r2SCAN run on wurtzite ZnO (P63mc, #186) finished: effective mass of electrons = 0.21 m_0 [experimental value: electron mass 0.24 mₑ]
dynamics in feram run on rhombohedral CsGeI3 (R3m, #160), kelvin: 350 finished: Curie temperature from feram simulations = 452 K, P(350 K) from feram = 25.9 μC/cm²
r2SCAN run on trigonal ordered Ga0.5Al0.5N (P3m1, #156) finished: E_f = -1.13 eV per atom
Kwant run on zinc blende InAs (F-43m, #216), inversion: 0.41, field: 1.5 finished: quantum tunnelling current density J_tun = 3966.1 kA/cm²
r2SCAN run on LiMnPO4 (Pna21) finished: magnetic moment per atom = 0.00 μB per atom
r2SCAN run on wurtzite AlN (P63mc) finished: E_f = -1.63 eV per atom [experimental value: formation enthalpy -318 kJ/mol (hexagonal, 298.15 K)]
r2SCAN run on cubic Mo4LiNa3O12 (Im-3m, #229) finished: volume = 11.5 A^3/atom
r2SCAN run on perovskite MoNaO3 (remark: the magnetic order is undecided) finished: magnetic moment per atom = 0.03 μB per atom
r2SCAN run on tetragonal ordered Ga0.25Al0.75N (I-42m, #121) finished: effective electron mass mn* in the direction of lowest mass = 0.40 m_0, heaviest principal electron mass = 0.40 m_0, electron density-of-states effective mass = 0.80 m_0, interband spacing to the next-higher band at the electron band edge = 0.00 eV, smallest vertical gap to the next band up among states near the conduction band edge = 0.00 eV, hole effective mass in the lightest direction = 1.29 m_0
r²SCAN, for the best-conducting or the mean polarisation run on cubic MoKO3 (Pm-3m, #221), wavelength: 1064, thickness: 10 finished: first plasmon energy Ep (best-conducting or mean polarisation) = 2.15 eV
r2SCAN run on Ga4As3P (P-43m) finished: electron density-of-states effective mass = 0.07 m_0, m*_DOS,h = 1.26 m_0, static dielectric constant = 12.9
r²SCAN+rVV10 run on PSCl2F (Pnma) finished: E_f = -1.20 eV per atom
r2SCAN run on wurtzite ZnSe finished: crystal density = 5.26 g/cc, energy above the convex hull of competing phases = -523 meV/atom, atomisation energy per atom = 2.85 eV per atom [experimental value: density 5.28 g/cm³ (wurtzite); ZnSe (F-43m): cohesive energy 124.5 kcal/mol]
UppASD run on cubic MnNiLa2O6 (Fm-3m, #225) finished: Curie temperature from spin Monte Carlo simulations = 494 K [experimental value: MnNiLa2O6 (double perovskite): Curie temperature 275 K]
r2SCAN run on In3GaP4 (P-43m) finished: crystal density = 4.60 g/cc, energy above the convex hull of competing phases = 19 meV/atom, atomisation energy per atom = 3.34 eV per atom
r2SCAN run on orthorhombic MnLiSiO4 (P212121, #19) finished: crystal density = 3.68 g/cc, energy above the convex hull of competing phases = 17 meV/atom, atomisation energy per atom = 5.53 eV per atom